Computed values

FeAlO4H2 (space group Cc, monoclinic) by r²SCAN+U => maximum magnetic moment on an individual atom 3.93 μ_B, spontaneous magnetization 0.00 T, energetic preference for ferromagnetism over the lowest-lying alternative ordering -97.9 meV per magnetic atom
LaGdSc2O6 (space group Pmn21) by PBE => maximum magnetic moment on an individual atom 6.80 μ_B, spontaneous magnetization 0.62 T, energetic preference for ferromagnetism over the lowest-lying alternative ordering 0.0 meV per magnetic atom
FeCoSr2O6 (space group I4/mmm, tetragonal) by r²SCAN+U => maximum magnetic moment on an individual atom 3.28 μ_B, spontaneous magnetization 0.72 T, absolute DOS spin polarization at E_F 65 % [experimental value: SrFe0.5Co0.5O3 (alloy, Pm-3m): saturation moment per atom = 0.6 μB]
GdBaF5 (space group C2/c, monoclinic) by PBE => maximum magnetic moment on an individual atom 6.83 μ_B, spontaneous magnetization 0.73 T, energetic preference for ferromagnetism over the lowest-lying alternative ordering -0.2 meV per magnetic atom
FeMnS2 (space group I-42d, tetragonal) by r2SCAN => maximum magnetic moment on an individual atom 4.07 μ_B, spontaneous magnetization 0.15 T, energetic preference for ferromagnetism over the lowest-lying alternative ordering -243.5 meV per magnetic atom
Sc2YCeO6 (space group Pmn2_1, orthorhombic) by r²SCAN+U (remark: the magnetic order is undecided) => maximum magnetic moment on an individual atom 0.92 μ_B, spontaneous magnetization 0.00 T, energetic preference for ferromagnetism over the lowest-lying alternative ordering -0.2 meV per magnetic atom
CrRhAs (space group P-62m) by PBE => maximum magnetic moment on an individual atom 2.99 μ_B, spontaneous magnetization 0.00 T, absolute DOS spin polarization at E_F 0.0 %, energetic preference for ferromagnetism over the lowest-lying alternative ordering -66 meV per magnetic atom [experimental value: ordered moment = 2.21 μB (for Cr, 3.5 K, neutron powder diffraction)]
BeMn3 (space group Pm-3n, cubic) by r2SCAN => maximum magnetic moment on an individual atom 2.97 μ_B, spontaneous magnetization 0.00 T, absolute DOS spin polarization at E_F 0.0 %, energetic preference for ferromagnetism over the lowest-lying alternative ordering -183.8 meV per magnetic atom
ZnDy3C (space group Pm-3m, cubic) by r²SCAN+rVV10 (remark: 4f moments left out) => maximum magnetic moment on an individual atom 0.24 μ_B, spontaneous magnetization 0.11 T, absolute DOS spin polarization at E_F 67 %, energetic preference for ferromagnetism over the lowest-lying alternative ordering 55 meV per magnetic atom
MnTiAs (space group P4/nmm, tetragonal) by r2SCAN => maximum magnetic moment on an individual atom 2.49 μ_B, spontaneous magnetization 0.51 T, absolute DOS spin polarization at E_F 34 %, energetic preference for ferromagnetism over the lowest-lying alternative ordering 42.6 meV per magnetic atom
Mo7O43P12 (space group P1, triclinic) by r²SCAN+U (remark: the magnetic order is undecided) => maximum magnetic moment on an individual atom 1.73 μ_B, spontaneous magnetization 0.00 T, energetic preference for ferromagnetism over the lowest-lying alternative ordering -2 meV per magnetic atom
MnScTiO4 (space group C2/m) by r²SCAN+U => maximum magnetic moment on an individual atom 4.07 μ_B, spontaneous magnetization 0.00 T, energetic preference for ferromagnetism over the lowest-lying alternative ordering -17 meV per magnetic atom
FeHf2Si2 (space group C2/m, monoclinic) by r2SCAN => maximum magnetic moment on an individual atom 1.52 μ_B, spontaneous magnetization 0.00 T, absolute DOS spin polarization at E_F 0.0 %, energetic preference for ferromagnetism over the lowest-lying alternative ordering -67 meV per magnetic atom
VAlCsF6 (space group Imma, orthorhombic) by PBE => maximum magnetic moment on an individual atom 2.24 μ_B, spontaneous magnetization 0.25 T, energetic preference for ferromagnetism over the lowest-lying alternative ordering 0.0 meV per magnetic atom
ScMnNi4 (space group F-43m) by r2SCAN => maximum magnetic moment on an individual atom 4.04 μ_B, spontaneous magnetization 0.86 T, absolute DOS spin polarization at E_F 71 %
FeSc2O4(OH) (space group P3m1) by r²SCAN+rVV10 => maximum magnetic moment on an individual atom 3.63 μ_B, spontaneous magnetization 0.00 T, energetic preference for ferromagnetism over the lowest-lying alternative ordering -315 meV per magnetic atom
CoAcO3 (space group Pm-3m, cubic) by r2SCAN => maximum magnetic moment on an individual atom 2.74 μ_B, spontaneous magnetization 0.39 T, absolute DOS spin polarization at E_F 100 %, energetic preference for ferromagnetism over the lowest-lying alternative ordering 21.3 meV per magnetic atom
Nb2Mn2Ba4O11 (space group I4/mmm, tetragonal) by r²SCAN+U => maximum magnetic moment on an individual atom 4.02 μ_B, spontaneous magnetization 0.00 T, energetic preference for ferromagnetism over the lowest-lying alternative ordering -14 meV per magnetic atom
Sn4Rh7Fe5 (space group I222, orthorhombic) by PBE => maximum magnetic moment on an individual atom 3.06 μ_B, spontaneous magnetization 0.80 T, absolute DOS spin polarization at E_F 33 %, energetic preference for ferromagnetism over the lowest-lying alternative ordering 47 meV per magnetic atom
Ti2NiS4 (space group C2/m, monoclinic) by PBE => maximum magnetic moment on an individual atom 0.22 μ_B, spontaneous magnetization 0.00 T, absolute DOS spin polarization at E_F 0.0 %, energetic preference for ferromagnetism over the lowest-lying alternative ordering -2 meV per magnetic atom
MnReK2H6 (space group Fm-3m, cubic) by r2SCAN => maximum magnetic moment on an individual atom 3.89 μ_B, spontaneous magnetization 0.00 T, energetic preference for ferromagnetism over the lowest-lying alternative ordering -58 meV per magnetic atom
MnMgO3 (space group R3c, rhombohedral) by r²SCAN+U => maximum magnetic moment on an individual atom 2.65 μ_B, spontaneous magnetization 0.74 T, energetic preference for ferromagnetism over the lowest-lying alternative ordering 10 meV per magnetic atom [experimental value: MnMgO3 (R-3): ordered moment = 2.527 μB (for Mn, 3 K, powder neutron diffraction)]
Mn3LiC (space group Pm-3m, cubic) by r2SCAN => maximum magnetic moment on an individual atom 3.23 μ_B, spontaneous magnetization 0.00 T, absolute DOS spin polarization at E_F 0.0 %, energetic preference for ferromagnetism over the lowest-lying alternative ordering -95.3 meV per magnetic atom
Cr3Fe2O12 (space group Pbcn, orthorhombic) by r²SCAN+U => maximum magnetic moment on an individual atom 3.98 μ_B, spontaneous magnetization 0.00 T, energetic preference for ferromagnetism over the lowest-lying alternative ordering -7 meV per magnetic atom
AlRu2GdC (space group Cmcm, orthorhombic) by r2SCAN => maximum magnetic moment on an individual atom 7.01 μ_B, spontaneous magnetization 0.00 T, absolute DOS spin polarization at E_F 0.0 %, energetic preference for ferromagnetism over the lowest-lying alternative ordering -2 meV per magnetic atom
Gd5P3Se3 (space group Pmmm, orthorhombic) by PBE => maximum magnetic moment on an individual atom 6.93 μ_B, spontaneous magnetization 0.00 T, energetic preference for ferromagnetism over the lowest-lying alternative ordering -3.1 meV per magnetic atom
Rh17Lu2 (space group R-3m, rhombohedral) by r2SCAN => maximum magnetic moment on an individual atom 0.68 μ_B, spontaneous magnetization 0.17 T, absolute DOS spin polarization at E_F 14 %, energetic preference for ferromagnetism over the lowest-lying alternative ordering 43 meV per magnetic atom
NiCrO(PO4) (space group Pnma) by r2SCAN => maximum magnetic moment on an individual atom 2.36 μ_B, spontaneous magnetization 0.14 T, energetic preference for ferromagnetism over the lowest-lying alternative ordering -41 meV per magnetic atom
Zn2RhGd (space group I4/mmm, tetragonal) by r2SCAN => maximum magnetic moment on an individual atom 7.04 μ_B, spontaneous magnetization 0.00 T, absolute DOS spin polarization at E_F 0.0 %, energetic preference for ferromagnetism over the lowest-lying alternative ordering -17 meV per magnetic atom
Mo(OH)3·H2O (space group P1, triclinic) by r²SCAN+U+rVV10 => maximum magnetic moment on an individual atom 1.74 μ_B, spontaneous magnetization 0.00 T, energetic preference for ferromagnetism over the lowest-lying alternative ordering -13 meV per magnetic atom
Fe2CsF7 (space group P4/mbm, tetragonal) by r²SCAN+U => maximum magnetic moment on an individual atom 4.03 μ_B, spontaneous magnetization 0.00 T, energetic preference for ferromagnetism over the lowest-lying alternative ordering -123.1 meV per magnetic atom
SrAg3Cs4F12 (space group Im-3, cubic) by PBE => maximum magnetic moment on an individual atom 0.50 μ_B, spontaneous magnetization 0.03 T, energetic preference for ferromagnetism over the lowest-lying alternative ordering -6 meV per magnetic atom